First-principles data

[vdW-DF-cx] ordered GeS0.25Se0.25Te0.5, two-dimensional structure: electron affinity (EA) = 3.7 eV
[PBE+D3(BJ)] w-BN (space group P6_3mc), under biaxial strain of +1.5% in the (0001) plane: average volume per atom = 6 Å³/atom; vs experimental value: unstrained BN (F-43m): volume 5.91 Å³/atom (diffraction)
[PET-MAD-S 1.6 (machine-learned potential)] ordered RuSn0.75Si0.25 (space group R3): average volume per atom = 16 Å³/atom
[SCAN] Cu3MgS2Se2 (space group P3m1): electronic DOS in a window of about ±0.2 eV centered on the Fermi energy = 0.767 states/eV per atom
[PBE+D3] monoclinic InSe, under biaxial strain of +2.25% in the (010) plane (remark: doubtful: it relaxed to a cell whose proportions differ from the given one's by over 8%): softest optical mode frequency at q = 0 (negative if unstable) = 59.00 1/cm
[DFT (r2SCAN)] GeO8Ti3 (space group P312), -4.5% uniaxial deformation along [0001], cell otherwise fixed: strain energy per atom = 12.34 meV/atom, uniaxial stress (+ tensile, − compressive) = -3.925 GPa
[DFT (PBEsol)] AlB2 (space group P6/mmm), under biaxial strain of -4.5% in the (0001) plane (remark: without LO-TO splitting): top zone-centre optical mode = 1171 1/cm; vs experimental value: unstrained AlB2 (hexagonal AlB2-type, P6/mmm): highest zone-centre phonon 980 cm⁻¹ (Raman scattering)
[DFT (PBEsol)] FeS, two-dimensional structure, in-plane uniaxial ε = -1.5%, ⊥ shortest lattice translation: electronic DOS in a window of about ±0.2 eV centered on the Fermi energy = 0.511 states/eV per atom, strain energy per atom = 0.906 meV/atom, uniaxial membrane stress (negative in compression) = -0.622 N/m